{"compound": "In2AsSb", "space_group": "P1", "method": "AM05", "calculated E_gap (HOMO-LUMO) [eV]": 0.000}
{"compound": "Pt10ZnHgAl4", "space_group": "Immm", "method": "r²SCAN", "mean Hg–neighbor distance (12 nearest neighbors) [angstrom]": 2.836}
{"compound": "rhombohedral Pt2NiSi4", "space_group": "R-3m", "method": "GGA-PBEsol", "lowest optical-branch frequency at the BZ center (negative for an imaginary mode) [cm-1]": 45.38}
{"compound": "monoclinic Ag2AuGaF6", "space_group": "C2/m", "system": "(010) facet, d_slab = 4.3 Å", "method": "r2SCAN+D3(BJ)-ATM", "remark": "doubtful: it includes the strain energy of another functional's geometry", "surface energy γ [J/m2]": 0.43}
{"compound": "tetragonal BaInP", "space_group": "P4/nmm", "system": "(110) facet, d_slab = 9.6 Å", "method": "r2SCAN+SOC", "WF [eV]": 3.53}
{"compound": "tetragonal TiV5Sb2", "space_group": "P-4m2", "system": "Bi substituting for Sb, 1-in-8 replacement", "method": "GGA-PBEsol", "substitutional energy [eV]": 1.34}
{"compound": "orthorhombic HfTiNbSi6", "space_group": "Imm2", "system": "(110) facet, d_slab = 4.6 Å", "method": "r²SCAN", "mean distance to the closest neighbouring atom [angstrom]": 2.520, "geometric slab thickness excluding atomic radii [angstrom]": 2.621, "separation of the closest pair of atoms [angstrom]": 2.457}
{"compound": "Co3PtNi2", "system": "slab cut parallel to the (100) plane, around 11 Å in thickness, indices relative to the ordered structure's axes", "method": "BEEF-vdW", "electronic density of states near the Fermi level (within about 0.2 eV) [states/eV per atom]": 1.150, "electron spin polarization in an energy window around EF [%]": -71.05, "maximum site-projected spin moment [μB]": 1.882}
{"compound": "trigonal TiTa2WN4", "space_group": "P3m1", "system": "Nb substituting for Ta (site 1 of 2), 1-in-8 replacement", "method": "r²SCAN", "electronic density of states near the Fermi level (within about 0.4 eV) [states/eV per atom]": 0.242}
{"compound": "tetragonal BaZrO3", "space_group": "I4/mcm", "system": "Br substituting for O (6-fold site), 1-in-24 replacement", "method": "r²SCAN", "a-axis lattice constant [angstrom]": 5.947, "lattice parameter c [angstrom]": 8.733, "average nearest-neighbor distance at the 2-coordinate dopant site [angstrom]": 2.570, "relative change in mean atomic volume [%]": 3.866}
{"compound": "Hf3NbAl2C2", "space_group": "P3m1", "system": "Zn substituting for Al (next to 6 Al, 3 Hf and 3 Nb), 1 in 8", "method": "GGA-PBEsol", "electronic density of states near the Fermi level (within about 0.4 eV) [states/eV per atom]": 0.387}
{"compound": "Ag3Sn", "space_group": "Pm-3m", "method": "HISS", "remark": "doubtful", "electronic density of states near the Fermi level (within about 0.4 eV) [states/eV per atom]": 0.239}
{"compound": "TiMo2Si2Ge4", "space_group": "C2", "method": "PET-OMat-S (machine-learned potential)", "bulk modulus B [GPa]": 155}
{"compound": "cubic Ca4CdAg3", "space_group": "Im-3m", "method": "LDA", "remark": "doubtful: it includes the strain energy of another functional's geometry", "energy of mixing ΔE_mix (reference states: CaAg and CaCd, both in space group Pm-3m) [meV atom⁻¹]": 15.27}
{"compound": "orthorhombic YScTi2V2Ir4", "space_group": "C222", "method": "MACE-MPA-0 (machine-learned potential)", "remark": "doubtful: it relaxed to a cell whose proportions differ from the given one's by over 8%", "cell volume per atom [Å^3/atom]": 18.3}
{"compound": "orthorhombic Ag2GeTe3", "space_group": "Cmc21", "system": "(010) facet, d_slab = 3.8 Å", "method": "r2SCAN+D3(BJ)-ATM", "CBM depth below vacuum [eV]": 3.93}
{"compound": "spinel GeCu2O4", "method": "SOGGA", "maximum site-projected spin moment [μB]": 0.545, "lab value": "ordered moment = 0.89 μB (for Cu, roughly, at 2 K, by neutron diffraction, on a powder)"}
{"compound": "AlIn3Se4", "space_group": "Cm", "method": "LDA", "remark": "doubtful: it includes the strain energy of another functional's geometry", "E_form [eV/atom]": -0.53}
{"compound": "cubic Se", "space_group": "Pm-3m", "system": "(111) facet, d_slab = 6.4 Å", "method": "PET-OMat-S (machine-learned potential)", "surface energy γ [J/m2]": 0.57, "lab value": "Se (P3121): mean surface energy = 0.291 J/m² (sessile drop)"}
{"compound": "Hf2PbC MAX phase", "method": "GGA-PBEsol", "electronic density of states near the Fermi level (within about 0.2 eV) [states/eV per atom]": 0.377}
{"compound": "rhombohedral ordered Mg0.25Cd0.75Te0.25Se0.75", "space_group": "R3m", "method": "GGA-PBEsol", "electron effective mass m* [m_0]": 0.09}
{"compound": "rhombohedral InSbSe2", "space_group": "R-3m", "system": "(11-20) facet, d_slab = 14.6 Å", "method": "LDA", "remark": "doubtful: it includes the strain energy of another functional's geometry", "surface energy γ [J/m2]": 0.51}
{"compound": "tetragonal CrFe2Al", "space_group": "P4/mmm", "method": "GGA-PBEsol", "remark": "doubtful", "electron spin polarization in an energy window around EF [%]": 6.36}
{"compound": "orthorhombic Ti3ZnO", "space_group": "Cmcm", "system": "neutral Ti vacancy (site 2 of 2), 30 atoms per supercell", "method": "r²SCAN", "electronic density of states near the Fermi level (within about 0.4 eV) [states/eV per atom]": 0.688}